Computed values

| Compound | Space group | Case | Functional | Remark | Ionization energy [eV] | expt. |
|---|---|---|---|---|---|---|
| NiAs-type MgTe | P63/mmc | (10-10) surface, 7.2 Å film | DFT-LDA | - | 6.06 | - |
| Cu2SnS3(0 1 0) surface | Cc | slab thickness = 5.8 Å | r2SCAN meta-GGA | - | 5.05 | Cu2SnS3 (Cc): ionisation energy 5.18 eV (powder, photoemission yield spectroscopy) |
| SnPt2S2Te4 | - | free-standing 2D crystal | LAK | - | 5.56 | - |
| Cu2InAlO4 | P-3m1 | (10-10) surface, 13.3 Å film | r²SCAN+rVV10 | - | 4.88 | - |
| BaCO3(11-20) surface | R3m | slab thickness = 8.1 Å | HSE06@PBE | - | 6.45 | - |
| In5GaTe3Se3 | - | free-standing 2D crystal | revPBE | doubtful | 5.24 | - |
| Cd3ZnS2Se2 | Cm | (010) surface, 4.2 Å film | DFT-LDA | - | 6.07 | - |
| AlN | - | (10-10) film, about 14 Å thick | PW91 | - | 5.68 | - |